Simulation summary

monoclinic LiZnBeAlS<sub>4</sub> (space group Pc) by G₀W₀@r2SCAN (with r2SCAN's spin-orbit coupling added) => calculated spin-orbit-corrected G0W0 minimum direct gap 5.39 eV
hexagonal Mn<sub>3</sub>SnGe<sub>2</sub> (space group P6/mmm) by r²SCAN => calculated band-gap energy 0.00 eV
trigonal Hf<sub>2</sub>Zn<sub>2</sub>N (space group P-3m1) by r²SCAN => bulk modulus K 135 GPa
RaB2O4 (space group R3c) by r2SCAN+rVV10 => formation energy -2.88 eV/atom
monoclinic MgSi<sub>2</sub>O<sub>5</sub> (space group P2/c) by r²SCAN => net magnetization 0.00 μ_B/atom
rhombohedral MnFeMoSb<sub>2</sub>(PO<sub>4</sub>)<sub>6</sub> (space group R3) by r2SCAN+U => atomic volume 12.8 Å^3/atom
tetragonal AgCu<sub>2</sub>TaS<sub>4</sub> (space group P-42m), (001) face, slab: large by the study of adsorption in HSE06 (starting from r2SCAN's structures) => energy of adsorption of CO from the Heyd–Scuseria–Ernzerhof (HSE06) functional -0.88 eV
triclinic Zn<sub>3</sub>AsTe<sub>2</sub> (space group P1), (001) face by r2SCAN+rVV10 => surface energy 0.39 J/m2
monoclinic Li<sub>2</sub>VF<sub>6</sub> (space group P2/m) by r2SCAN+rVV10 => cohesive energy per atom 4.70 eV/atom
NiCuAl3 (space group P3m1), (11-20) surface by the study of adsorption in HSE06 (starting from r2SCAN's structures) => energy of hydrogen adsorption with the Heyd–Scuseria–Ernzerhof (HSE06) functional -0.43 eV
monoclinic Y<sub>6</sub>C<sub>5</sub> (space group C2/m), (001) face by r2SCAN+rVV10 => surface energy 0.75 J/m2
triclinic Gd<sub>3</sub>AuO<sub>6</sub> (space group P-1), neutral O monovacancy (V<sub>O</sub>), O-rich growth conditions by r²SCAN => formation energy 2.54 eV
orthorhombic SiPSe (space group Pnna) by DD-r2SCANH with spin-orbit coupling => calculated band-gap energy 2.91 eV
orthorhombic Tl<sub>2</sub>GeO<sub>3</sub> (space group Cmce) by r²SCAN => shear modulus 12 GPa, elastic modulus (E) 30 GPa
cubic LiRuAl<sub>2</sub> (space group Fm-3m), (210) face by GGA-PBEsol => WF 3.94 eV
tetragonal NbIr (space group P4/mmm) by r²SCAN => atomic volume 15.8 Å^3/atom; vs experimental value: volume = 15.65 Å³/atom (diffraction)
monoclinic CsHg<sub>2</sub>AuSi<sub>2</sub>Te<sub>6</sub> (space group P2/c) by r2SCAN+rVV10 => formation energy -0.24 eV/atom
monoclinic Sc<sub>4</sub>Hf<sub>3</sub>S<sub>12</sub> (space group C2/m) by r2SCAN+D4 => mass per unit volume 4.38 g/cm3, decomposition energy ΔE<sub>d</sub> (compound minus competing phases) 29 meV per atom
rhombohedral Re<sub>4</sub>Te<sub>5</sub>S<sub>3</sub> (space group R3m) by r2SCAN+rVV10 => formation energy -0.35 eV/atom
kumtyubeite (Ca<sub>5</sub>Si<sub>2</sub>O<sub>8</sub>F<sub>2</sub>) by r²SCAN => formation energy -3.49 eV/atom
monoclinic lanthanum phosphate (space group P2<sub>1</sub>/c) by HSE06, of the electrons alone, at long wavelengths => optical anisotropy Δn 0.058, optical index n 1.784; vs experimental value: refractive index = 1.785 (monazite, at 589 nm, least principal value)
monoclinic InGaI<sub>3</sub> (space group P2<sub>1</sub>/c), (11-1) face by r2SCAN+rVV10 (remark: perhaps lowered by a distortion) => surface energy 0.21 J/m2
monoclinic Ir<sub>8</sub>Ge<sub>7</sub>B (space group Pm), (012) face by PET-MAD, on structures that it relaxed and DFT didn't (remark: on the Ge3B side of (012), with the saddle 0.34 eV below the gas) => H<sub>2</sub>O dissociation barrier starting from the gas-phase molecule, with energies and relaxed structures from a machine-learned interatomic potential 0.00 eV
tetragonal FeCoSn<sub>4</sub> (space group I422) by r²SCAN => net magnetization 0.00 μ_B/atom
tetragonal Ta<sub>14</sub>AuS<sub>2</sub> (space group I4/mmm) by r²SCAN => mass per unit volume 14.98 g/cm3, decomposition energy ΔE<sub>d</sub> (compound minus competing phases) 124 meV per atom, cohesive energy per atom 7.27 eV/atom, DOS at the Fermi level 0.89 per eV per atom
orthorhombic NaGaSi<sub>2</sub>O<sub>6</sub> (space group Pbca), Na interstitial (Na<sub>i</sub>) by r²SCAN => binding energy E<sub>b</sub> of one inserted Na atom -2.51 eV, insertion voltage for a single Na atom -2.51 V, change in the cell's net magnetic moment due to a single sodium interstitial 0.00 μ_B, onset potential for sodium insertion -2.51 V
triclinic PbMn<sub>2</sub>O<sub>5</sub> (space group P-1) by r2SCAN+U+rVV10 => bulk modulus K 84 GPa
monoclinic SnV<sub>4</sub>O<sub>12</sub> (space group C2) by HSE06 => calculated lowest direct bandgap 4.34 eV, calculated band gap in the presence of spin-orbit coupling 4.22 eV
Na2Ti4O9 (space group P21/m), interstitial He by r²SCAN => binding energy E<sub>b</sub> of one inserted He atom -0.19 eV, ΔV<sub>rel</sub>(He_i) 2.5 Å³, change in the cell's net magnetic moment due to a single helium interstitial 0.00 μ_B
CsRbWMo2Tc3Sb3Se3 (space group P21/m) by r2SCAN+rVV10 => formation energy -0.49 eV/atom
hexagonal Rb<sub>2</sub>NaBi (space group P6<sub>3</sub>/mmc) by r2SCAN+rVV10 => mass per unit volume 3.93 g/cm3, decomposition energy ΔE<sub>d</sub> (compound minus competing phases) -12 meV per atom, cohesive energy per atom 1.84 eV/atom
orthorhombic ZnGe<sub>2</sub>I<sub>6</sub> (space group Fdd2) by HSE06 => calculated lowest direct bandgap 3.05 eV